DFT results

Q: What does PBE0@PBE give for CaH2O2 (space group P-3m1)?
A: The calculated lowest direct band-gap energy E$_{dir}$ is 6.920 eV.

Experiment gives bulk Pt (Fm-3m) a band gap of 0 eV (a metal, no gap).
Q: What does DFT-PBE give for the (001) surface of Pt (space group Fm-3m) (4.0 Å film)?
A: The calculated electronic band gap is 0.0 eV.

When undoped WS2 (2H, P63/mmc) is measured, the band gap is 1.35 eV (single crystal, 300 K, indirect, optical absorption).
Task: estimate the DFT-r2SCAN result for a substitutional arsenic impurity at the sulfur site ($\mathrm{As_{S}}$) in WS$_{2}$ (space group P6$_{3}$/mmc, hexagonal) (25% As) (remark: doubtful).
Answer: calculated max. energy gap near E$_{F}$ 0.528 eV

Q: What does revPBE give for NbAs$_{2}$(100) surface (space group C2/m, monoclinic) (16.3 Å film)?
A: The electron work function is 4.4 eV.